Computed values

With MACE-MPA-0 (machine-learned potential), we obtain for Ba2TiPbO6 (Fm-3m, No. 225) a polycrystalline longitudinal sound velocity of 5.662 km s⁻¹, a speed of sound (shear waves, polycrystal) of 3.197 km s⁻¹ and a Debye temperature ΘD from the average sound velocity of 432.9 K.

Calculations on Cu (Fm-3m, No. 225) with GFN1-xTB (tight binding) yield a polycrystalline longitudinal sound velocity of 3.576 km s⁻¹, a speed of sound (shear waves, polycrystal) of 1.560 km s⁻¹ and a Debye temperature ΘD from the average sound velocity of 217.8 K. When it is measured, the longitudinal speed of sound is 4.86 km/s (298 K, isotropic average from elastic moduli), the transverse speed of sound is 2325 m/s (293 K) and the Debye temperature is 343 K (calorimetric, low temperature).

With PET-OMAD-S (machine-learned potential), we obtain for c-Si (at 1.5 GPa) a polycrystalline longitudinal sound velocity of 8.280 km s⁻¹, a speed of sound (shear waves, polycrystal) of 4.635 km s⁻¹ and a Debye temperature ΘD from the average sound velocity of 568.4 K. In experiments on Si (Fd-3m) at ambient pressure, the longitudinal speed of sound is 9050 m/s (average value) and the transverse speed of sound is 5.35 km/s (298 K, isotropic average from elastic moduli). In experiments on Si (diamond, Fd-3m) at ambient pressure, the Debye temperature is 645 K (300 K).

With PET-OMat-S (machine-learned potential), we obtain for LiRuIn2 (Fm-3m, No. 225) a polycrystalline longitudinal sound velocity of 4.156 km s⁻¹, a speed of sound (shear waves, polycrystal) of 2.138 km s⁻¹ and a Debye temperature ΘD from the average sound velocity of 275.2 K.

Calculations on cubic Si3N4 with DFT (PBE) yield a polycrystalline longitudinal sound velocity of 12.58 km s⁻¹, a speed of sound (shear waves, polycrystal) of 7.938 km s⁻¹ and a Debye temperature ΘD from the average sound velocity of 1278 K. Experimentally, it has a longitudinal speed of sound of 12.55 km/s (cubic spinel (gamma), ceramic, Brillouin scattering) and a transverse speed of sound of 7.84 km/s (cubic spinel (gamma), ceramic, Brillouin scattering). Experimentally, Si3N4 (phase not stated) has a Debye temperature of 1248 K.

Calculations on rock-salt CuBr with DFT-LDA yield a polycrystalline longitudinal sound velocity of 3.920 km s⁻¹, a speed of sound (shear waves, polycrystal) of 1.668 km s⁻¹ and a Debye temperature ΘD from the average sound velocity of 216.6 K. Experimentally, CuBr (F-43m) has a longitudinal speed of sound of 3.33 km/s (single crystal, low temperature, resonant Brillouin scattering) and a Debye temperature of 207 K (300 K).

Calculations on SnOS (P2_13, No. 198) with DFT (PBE) (remark: doubtful) yield a polycrystalline longitudinal sound velocity of 4.359 km s⁻¹, a speed of sound (shear waves, polycrystal) of 1.456 km s⁻¹ and a Debye temperature ΘD from the average sound velocity of 192.7 K.

Calculations on ordered Ba0.25Sr0.75F2 (Pm-3m, No. 221) with PET-MAD-S 1.6 (machine-learned potential) yield a polycrystalline longitudinal sound velocity of 5.071 km s⁻¹, a speed of sound (shear waves, polycrystal) of 2.777 km s⁻¹ and a Debye temperature ΘD from the average sound velocity of 358.0 K.

With PET-OMat-S (machine-learned potential), we obtain for cubic CsGeCl3 a polycrystalline longitudinal sound velocity of 3.659 km s⁻¹, a speed of sound (shear waves, polycrystal) of 2.024 km s⁻¹ and a Debye temperature ΘD from the average sound velocity of 214.7 K.

Calculations on GaSb (F-43m) (on the lattice of InSb) with PET-OMat-S (machine-learned potential) yield a polycrystalline longitudinal sound velocity of 3.162 km s⁻¹, a speed of sound (shear waves, polycrystal) of 2.183 km s⁻¹ and a Debye temperature ΘD from the average sound velocity of 213.2 K. Experiment gives unstrained GaSb (sphalerite, F-43m) a Debye temperature of 267 K (298 K).

Calculations on cubic perovskite SrNbO3 with MACE-MPA-0 (machine-learned potential) yield a polycrystalline longitudinal sound velocity of 6.991 km s⁻¹, a speed of sound (shear waves, polycrystal) of 3.679 km s⁻¹ and a Debye temperature ΘD from the average sound velocity of 513.5 K.

Calculations on YPdZnAl (F-43m, No. 216) with MACE-MPA-0 (machine-learned potential) yield a polycrystalline longitudinal sound velocity of 3.969 km s⁻¹, a speed of sound (shear waves, polycrystal) of 1.082 km s⁻¹ and a Debye temperature ΘD from the average sound velocity of 139.2 K.

With MACE-MPA-0 (machine-learned potential), we obtain for PbGe (F-43m, No. 216) a polycrystalline longitudinal sound velocity of 2.475 km s⁻¹, a speed of sound (shear waves, polycrystal) of 1.227 km s⁻¹ and a Debye temperature ΘD from the average sound velocity of 128.9 K.

With DFT (PBEsol), we obtain for Ga4Al2P3As3 (Pm, No. 6) a polycrystalline longitudinal sound velocity of 5.749 km s⁻¹, a speed of sound (shear waves, polycrystal) of 3.306 km s⁻¹ and a Debye temperature ΘD from the average sound velocity of 393.5 K.

Calculations on cubic ZrC with SevenNet-l3i5 (machine-learned potential) yield a polycrystalline longitudinal sound velocity of 8.069 km s⁻¹, a speed of sound (shear waves, polycrystal) of 4.799 km s⁻¹ and a Debye temperature ΘD from the average sound velocity of 669.8 K. When it is measured, the longitudinal speed of sound is 8.24 km/s (298 K) and the Debye temperature is 649 K (NaCl type, calorimetric).

With SevenNet-0 (machine-learned potential), we obtain for ordered Mg0.75Zn0.25Se (Pm-3m, No. 221) a polycrystalline longitudinal sound velocity of 4.942 km s⁻¹, a speed of sound (shear waves, polycrystal) of 2.675 km s⁻¹ and a Debye temperature ΘD from the average sound velocity of 323.8 K.

Calculations on half-Heusler YAuSn (F-43m) with DFT (PBE) yield a polycrystalline longitudinal sound velocity of 3.902 km s⁻¹, a speed of sound (shear waves, polycrystal) of 2.119 km s⁻¹ and a Debye temperature ΘD from the average sound velocity of 239.0 K.

With PET-OMAD-S (machine-learned potential), we obtain for OsO3 (Pm-3m, No. 221) a polycrystalline longitudinal sound velocity of 7.265 km s⁻¹, a speed of sound (shear waves, polycrystal) of 4.140 km s⁻¹ and a Debye temperature ΘD from the average sound velocity of 583.4 K.

Calculations on rock-salt ZrN with PET-OMat-S (machine-learned potential) yield a polycrystalline longitudinal sound velocity of 7.554 km s⁻¹, a speed of sound (shear waves, polycrystal) of 4.234 km s⁻¹ and a Debye temperature ΘD from the average sound velocity of 610.5 K. In experiments on ZrN (Fm-3m), the Debye temperature is 515 K (B1, calorimetric, computed per mole of metal atoms, not per mole of all atoms, low-temperature specific heat).

Calculations on Ti (Fm-3m) with MEAM (force field) yield a polycrystalline longitudinal sound velocity of 6.159 km s⁻¹, a speed of sound (shear waves, polycrystal) of 3.216 km s⁻¹ and a Debye temperature ΘD from the average sound velocity of 411.5 K. Experiment gives Ti (P63/mmc) a longitudinal speed of sound of 6.1 km/s (isotropic), a transverse speed of sound of 3.11 km/s (polycrystal, 293 K) and a Debye temperature of 420 K (low-temperature value).

Calculations on ZrAl2 (Fd-3m, No. 227) with DFT (PBE) (remark: doubtful: differences from other cells or methods may come from unequal k-meshes, smearings or other settings) yield a polycrystalline longitudinal sound velocity of 7.222 km s⁻¹, a speed of sound (shear waves, polycrystal) of 4.499 km s⁻¹ and a Debye temperature ΘD from the average sound velocity of 565.8 K.

Calculations on La4SbBi3 (Pm-3m, No. 221) with DFT (PBE) (remark: doubtful) yield a polycrystalline longitudinal sound velocity of 3.162 km s⁻¹, a speed of sound (shear waves, polycrystal) of 1.704 km s⁻¹ and a Debye temperature ΘD from the average sound velocity of 170.9 K.

Calculations on Pd3Pt (Pm-3m) (on the lattice of Fe3Pt) with EAM (force field) yield a polycrystalline longitudinal sound velocity of 6.073 km s⁻¹, a speed of sound (shear waves, polycrystal) of 2.314 km s⁻¹ and a Debye temperature ΘD from the average sound velocity of 342.0 K.

With MACE-MPA-0 (machine-learned potential), we obtain for Li2NiIn (F-43m, No. 216) a polycrystalline longitudinal sound velocity of 4.224 km s⁻¹, a speed of sound (shear waves, polycrystal) of 2.320 km s⁻¹ and a Debye temperature ΘD from the average sound velocity of 311.7 K.

Calculations on ScSi3 (Pm-3m, No. 221) with optB86b-vdW yield a polycrystalline longitudinal sound velocity of 6.652 km s⁻¹, a speed of sound (shear waves, polycrystal) of 3.540 km s⁻¹ and a Debye temperature ΘD from the average sound velocity of 471.8 K.

Calculations on TmNiP (F-43m, No. 216) with PET-OMat-S (machine-learned potential) yield a polycrystalline longitudinal sound velocity of 4.883 km s⁻¹, a speed of sound (shear waves, polycrystal) of 2.626 km s⁻¹ and a Debye temperature ΘD from the average sound velocity of 339.2 K.

With PET-OMAD-S (machine-learned potential), we obtain for rock-salt LaS (Fm-3m, No. 225) a polycrystalline longitudinal sound velocity of 4.947 km s⁻¹, a speed of sound (shear waves, polycrystal) of 2.260 km s⁻¹ and a Debye temperature ΘD from the average sound velocity of 260.4 K. In the lab, it shows a Debye temperature of 276 K (NaCl type, calorimetric, from specific heat at helium temperatures).

Calculations on cubic Laves phase ThRu2 with MACE-MPA-0 (machine-learned potential) yield a polycrystalline longitudinal sound velocity of 3.902 km s⁻¹, a speed of sound (shear waves, polycrystal) of 0.998 km s⁻¹ and a Debye temperature ΘD from the average sound velocity of 127.3 K.

With PET-OMat-S (machine-learned potential), we obtain for ZrCoP (F-43m, No. 216) a polycrystalline longitudinal sound velocity of 6.615 km s⁻¹, a speed of sound (shear waves, polycrystal) of 3.644 km s⁻¹ and a Debye temperature ΘD from the average sound velocity of 486.4 K.

With DFT (PBE), we obtain for rock-salt LaAs (Fm-3m) a polycrystalline longitudinal sound velocity of 4.539 km s⁻¹, a speed of sound (shear waves, polycrystal) of 2.657 km s⁻¹ and a Debye temperature ΘD from the average sound velocity of 282.7 K.

With PET-OMAD-S (machine-learned potential), we obtain for AuCd3 (Pm-3m, No. 221) a polycrystalline longitudinal sound velocity of 2.697 km s⁻¹, a speed of sound (shear waves, polycrystal) of 0.738 km s⁻¹ and a Debye temperature ΘD from the average sound velocity of 93.87 K.

Calculations on LiZnN (F-43m, No. 216) with CHGNet 0.3.0 (machine-learned potential) yield a polycrystalline longitudinal sound velocity of 6.006 km s⁻¹, a speed of sound (shear waves, polycrystal) of 2.723 km s⁻¹ and a Debye temperature ΘD from the average sound velocity of 424.9 K.